DFT (PBE) run on NaTlF4 (R-3m) finished: elastic tensor component C33 = 88.24 GPa, elastic tensor component C44 = 32.44 GPa, ν (Hill average) = 0.325, aggregate compressional wave velocity VP = 4.061 km s⁻¹, transverse sound velocity vt of the polycrystalline aggregate = 2.066 km s⁻¹, ΘD (elastic) = 282.8 K
WC run on HfO2 (P42/nmc), -3.6% biaxial strain in the (001) plane finished: calculated band-gap energy = 4.4 eV [observed: unstrained HfO2 (phase not stated): band gap 5.8 eV]
PBE+D4 run on monoclinic Ga4Al3N4Sb3 (Cm) finished: DOS near EF (about ±0.4 eV) = 0.169 states/eV per atom
LAK run on cubic VFeCoGe (F-43m) (remark: doubtful) finished: DOS near EF (about ±0.2 eV) = 0.356 states/eV per atom, Fermi velocity averaged over the Fermi surface = 2.296 10⁵ m/s, spin polarisation of the electronic states near the Fermi level = 15.79 %, maximum atom-resolved spin moment = 1.653 Bohr magnetons
DFT (PBE) run on hexagonal Sr2Ag5Cd5 (P-6m2) finished: ρ = 7.361 g/cm³, average nearest-neighbor distance ⟨dNN⟩ = 2.979 Å, cell length a = 5.935 Å, c-axis lattice parameter = 9.441 Å, average first-shell bond length around the Ag site = 2.915 Å
DFT (PBE) run on Cs3NbAl2C3 (P-62m) (remark: without LO-TO splitting) finished: highest optical phonon frequency at Γ = 658 1/cm
DFT-LDA run on GeScSbTe4 (R3m) finished: mean atomic volume = 29 Å³ per atom
PET-OMat-S (machine-learned potential) run on SnSSe, 2D sheet finished: average in-plane Young's modulus of the sheet = 56.65 N/m
DFT (PBEsol) run on cubic MoNbCo4 (F-43m) finished: enthalpy of formation = -0.1 eV per atom
DFT (PBEsol) run on monoclinic Al2GaP3 (Cm) finished: relative energy vs. Imm2 ordering = -0.256 meV atom⁻¹
PBE+U run on BaSrMn3F10 (C2/m) finished: cell length a = 18.98 Å, unit cell dimension b = 6.300 Å, c-axis lattice parameter = 7.949 Å, lattice parameter β (conventional cell) = 109.4 deg
DFT (r2SCAN) run on 3C-SiC, +1% isotropic strain within the (111) plane finished: energy relative to the unstrained structure = 3.600 meV atom⁻¹, direction-averaged in-plane stress σip (positive for tension) = 5.959 GPa
PBE+U run on monoclinic NaCdFe2F9 (C2/c) finished: enthalpy of formation = -2.7 eV per atom
DFT-LDA run on rock-salt VO (Fm-3m) finished: mean atomic volume = 9 Å³ per atom [observed: volume 8.74 Å³/atom (diffraction)]
DFT (PBE) run on La3ReO8 (Cmcm) finished: directionally averaged hole effective mass (harmonic mean) = 3.095 m0
SevenNet-l3i5+D3(BJ) (machine-learned potential) run on cubic LaAlO3 finished: structural energy difference relative to the Imma form = 5.03 meV atom⁻¹